Computed values

CoYZn₄ (F-43m) (7.5 GPa) was studied in r2SCAN, where its length of lattice vector a equals 7.004 Å, its density equals 7.913 g/cm3, its nearest-neighbor distance averaged over all atoms equals 2.601 Å, its d_min(Co–first shell) equals 2.901 Å, its distance from Co to its farthest first-shell neighbor equals 3.033 Å and its relative volume change equals -5.834 %. Ir₃Ni₅ (Cmmm) was studied in r2SCAN, where its length of lattice vector a equals 7.109 Å, its b lattice parameter equals 7.359 Å, its cell parameter along the c axis equals 3.667 Å, its density equals 15.06 g/cm3 and its nearest-neighbor distance averaged over all atoms equals 2.535 Å. Within r2SCAN+D3(BJ), Pt₂SSe₅Ti (P3m1) ((0001)-plane biaxial strain: +3%) is found to have a length of lattice vector a of 3.748 Å, a cell parameter along the c axis of 15.91 Å, a density of 7.423 g/cm3, a nearest-neighbor distance averaged over all atoms of 2.526 Å, a d_min(Pt–first shell) of 2.451 Å and a distance from Pt to its farthest first-shell neighbor of 2.520 Å. Ta₂W₃ (R-3m) (ε_[0001] = -3%, uniaxial) was studied in r2SCAN, where its length of lattice vector a equals 4.596 Å, its cell parameter along the c axis equals 13.51 Å, its density equals 18.41 g/cm3, its nearest-neighbor distance averaged over all atoms equals 2.691 Å, its d_min(Ta–first shell) equals 2.700 Å and its distance from Ta to its farthest first-shell neighbor equals 2.814 Å. AsB₄P₃ (I-42m) was studied in PBEsol, where its length of lattice vector a equals 4.584 Å, its cell parameter along the c axis equals 9.164 Å, its density equals 3.641 g/cm3, its nearest-neighbor distance averaged over all atoms equals 1.969 Å, its d_min(As–first shell) equals 2.053 Å and its distance from As to its farthest first-shell neighbor equals 2.053 Å. C13H6Cl2N3O2 (P21/c) (-1.5% biaxial strain in the (001) plane) was studied in HSE06+D3, where its length of lattice vector a equals 6.969 Å, its b lattice parameter equals 15.60 Å, its cell parameter along the c axis equals 12.64 Å, its density equals 1.643 g/cm3, its nearest-neighbor distance averaged over all atoms equals 1.206 Å and its d_min(N–first shell) equals 1.041 Å. In experiments on C13H6Cl2N3O2 (P21/c), a = 7.134 Å (single crystal, 293 K, single-crystal X-ray diffraction, on the paper's own axes). RbKBrI (P4/mmm) (-0.8% biaxial strain in the (110) plane) was studied in PBEsol, where its length of lattice vector a equals 4.877 Å, its cell parameter along the c axis equals 6.978 Å, its density equals 3.315 g/cm3, its nearest-neighbor distance averaged over all atoms equals 3.432 Å, its d_min(K–first shell) equals 3.432 Å and its distance from K to its farthest first-shell neighbor equals 3.489 Å. Al₄InP₄Sb (R3m) was studied in r2SCAN, where its length of lattice vector a equals 4.026 Å, its cell parameter along the c axis equals 49.40 Å, its density equals 3.365 g/cm3 and its nearest-neighbor distance averaged over all atoms equals 2.400 Å. Within r2SCAN, As₄In₇P₂Sb (R3m) (6 GPa) is found to have a length of lattice vector a of 4.199 Å, a cell parameter along the c axis of 72.24 Å, a density of 5.814 g/cm3, a nearest-neighbor distance averaged over all atoms of 2.551 Å, a d_min(Sb–first shell) of 2.680 Å and a distance from Sb to its farthest first-shell neighbor of 2.741 Å. PtS₄Zr (P2/m) (ε_[001] = +1%, uniaxial) was studied in r2SCAN+D3(BJ), where its length of lattice vector a equals 5.758 Å, its b lattice parameter equals 3.611 Å, its cell parameter along the c axis equals 5.986 Å, its density equals 5.533 g/cm3, its nearest-neighbor distance averaged over all atoms equals 2.447 Å and its d_min(Pt–first shell) equals 2.417 Å. Nb2In (I4/mmm) was studied in r2SCAN, where its length of lattice vector a equals 3.499 Å, its cell parameter along the c axis equals 9.488 Å, its density equals 8.597 g/cm3 and its nearest-neighbor distance averaged over all atoms equals 2.873 Å. MoS₈Sn₃ (P3m1) was studied in rev-vdW-DF2, where its length of lattice vector a equals 3.582 Å, its cell parameter along the c axis equals 23.52 Å, its density equals 4.500 g/cm3 and its nearest-neighbor distance averaged over all atoms equals 2.546 Å.